Calculated properties

With r2SCAN, we obtain for Sc3IrGa3Si2 (P-62m) a ρ of 6.47 g cm⁻³, a formation energy with respect to competing phases of 9 meV atom⁻¹, an energy of cohesion of 4.95 eV per atom and a DOS at EF of 0.24 per eV per atom.

Calculations on RbNbB2O6 (Pmn21) with r2SCAN yield a volume per atom of 14.1 Å³/atom. When RbNbB2O6 (Pc) is measured, the volume is 13.71 Å³/atom (diffraction).

With r²SCAN, we obtain for WS2, doped with 10^20.65 cm⁻³ Ta, grown at 1100 °C with anion share 0.8 (remark: in holes, at the solubility limit) a base-10 logarithm of the doping limit per cm³ of 20.82.

Calculations on NaThHf2Pd5 (P4/nmm) with r²SCAN+rVV10 yield a net magnetization of 0.00 μB/atom.

Calculations on TiP-type HfAs (P63/mmc) with r2SCAN yield a ρ of 10.65 g cm⁻³, a formation energy with respect to competing phases of -192 meV atom⁻¹, an energy of cohesion of 5.77 eV per atom and a DOS at EF of 0.29 per eV per atom.

With PBE, we obtain for AuCu3-type ThSn3 an E_f of -0.44 eV per atom.

With PBE, we obtain for Ba3Ca2ThSi3 (P4/nmm) a volume per atom of 33.2 Å³/atom.

With PBEsol, we obtain for MoSe2: monolayer MoSe2 with 1 F, 1 Mo and 1 O added, and 1 Se removed, structure 2d5a48 a relative energy (starting structure = 0) of -6.37 eV.

Calculations on RbY(SeO3)Cl2 (P-1) with DD-r²SCANH with spin-orbit coupling yield an offset of the lowest direct gap above the band gap computed with DD-r²SCANH of 0.11 eV.

With r2SCAN, we obtain for MgWO3 (P-1) an E_f of -2.40 eV per atom.

With r²SCAN+rVV10, we obtain for RbScS2 (R-3m) a ρ of 3.36 g cm⁻³, a formation energy with respect to competing phases of -59 meV atom⁻¹ and an energy of cohesion of 4.81 eV per atom.

Calculations on KSb4O6I (P6/mmm) with r²SCAN+rVV10 yield a net magnetization of 0.00 μB/atom.

With PBEsol, we obtain for HfO2: monoclinic HfO2 with 1 O and 2 Ta added, and 2 Hf removed, in charge state +1, structure c22f40 a relative energy (starting structure = 0) of 0.10 eV.

Calculations on Ho3Ir (Pnma) with r2SCAN yield an E_f of -0.67 eV per atom.

Calculations on Mg3AlP3 (P21/c) with r2SCAN yield a volume per atom of 21.6 Å³/atom.

Calculations on LiCoN (Pmma) with r²SCAN+rVV10 yield a net magnetization of 0.00 μB/atom.

Calculations on SrHBr (P4/nmm) with r²SCAN+U ΔSCF, scaled to measurement yield an est. lowest Eu(II) 4f-to-5d transition energy in absorption of 2.93 eV.

With PBE, we obtain for LaAl3Ge (I4mm) a volume per atom of 21.0 Å³/atom.

With r2SCAN, we obtain for ScHfOs2 (Fm-3m) a net magnetization of 0.00 μB/atom.

Calculations on NbNi3(100) surface (Pmmn) (spin polarisation off) with PBE yield a surface energy γ of 2.54 J/m2.

Calculations on Y5Ni2Si7 (Amm2) with r2SCAN yield a theoretical energy gap of 0.00 eV.

Calculations on KNaRu3As3 (P4mm) with PBEsol yield an E_f of -0.35 eV per atom.

Calculations on Cd2P2O7 (C2/m) with r2SCAN yield an E_f of -2.12 eV per atom.

Calculations on NaAs4O6Br (P6/mmm) with r²SCAN+rVV10 yield a volume per atom of 17.1 Å³/atom. When NaAs4O6Br (Pnma) is measured, the volume is 16.65 Å³/atom (diffraction).

With HSE06 with charged-cell correction, we obtain for 1000 °C-grown WS2 + 12% WSe2 alloy (anion share 0.75, Nb dopant at 10^20.6 atoms/cm³) an acceptor binding energy of 0.173 eV.

Calculations on AlN: AlN with 1 C, 2 Sc and 1 H added, and 2 Al and 1 N removed, in charge state +1, structure b395e9 with PBEsol yield a relative energy (starting structure = 0) of -0.89 eV.

Calculations on ThP2 (P4/nmm) with r²SCAN+rVV10 yield an E_f of -1.18 eV per atom.

Calculations on Ni7AlSb2 (C2/m) with r2SCAN yield a ρ of 9.04 g cm⁻³, a formation energy with respect to competing phases of 118 meV atom⁻¹, an energy of cohesion of 4.28 eV per atom and a DOS at EF of 0.61 per eV per atom.

Calculations on Pb(111) surface (Fm-3m) with PBE yield a surface energy γ of 0.30 J/m2. Measurements on Pb (Fm-3m) find a mean surface energy of 0.62 J/m² (high temperature, near melting point).

Calculations on Bi2Ge6O15 (P63/m) with r²SCAN+rVV10 yield a hole self-trapping energy of 0.65 eV and a self-trapped hole (STH) level above Ev of 2.44 eV.

Calculations on Pt/Rh/Pt(111) (ε = −2%, T = 150 °C) with PBE yield a d-band center of -2.52 eV, an energy of the most favorable exchange with the second layer of 0.32 eV, a M–CO stretching frequency of atop CO of 494 cm^-1, a temperature for thermal desorption of 421 K and a CO surface coverage of 0.46 ML.

With r2SCAN, we obtain for PbTaF7 (P-1) a net magnetization of 0.00 μB/atom.